Simulation summary

Calculations on Sc3P2 [Pnma] (pH: 7) with a Pourbaix diagram (r2SCAN, with tabulated energies of ions and oxides) yield a ΔG<sub>pbx</sub> (pH 7, 1.23 V) of 7.86 eV/atom, a mole fraction of constituent elements other than O and H leached or evolved as gas at 1.23 V, pH 7 of 0.00 % and a volume ratio of oxygen-containing solid products to the parent phase at pH 7 and 1.23 V of 2.9.